Ga8SeS7 (space group No. 156) / PET-OMAD-S+D3(BJ) (machine-learned potential) / C44 13.05 GPa / Voigt-Reuss-Hill Poisson ratio ν_VRH 0.244
Ga2TeSe (space group P3m1) / LDA / modulus of rigidity (Hill average) 19.38 GPa / Young's modulus (Voigt–Reuss–Hill average) 48.04 GPa / C11 88.71 GPa / C12 25.33 GPa / C13 13.57 GPa
Sn3S4Se2, isolated sheet / PBE+D3 / harmonic average of the effective mass of holes over crystal directions 0.403 m₀
wurtzite indium antimonide (space group No. 186) / PBEsol / ρ 5.737 g/cm³ / average nearest-neighbor distance 2.810 Å / a 4.580 Å / c lattice constant 7.538 Å / mean distance between the antimony site and the 4 closest atoms 2.812 Å; vs measured: InSb (P63mc): a = 4.571, c = 7.522 Å (nanostructure, X-ray diffraction); InSb (cubic -43m, F-43m): density = 5770 kg/m³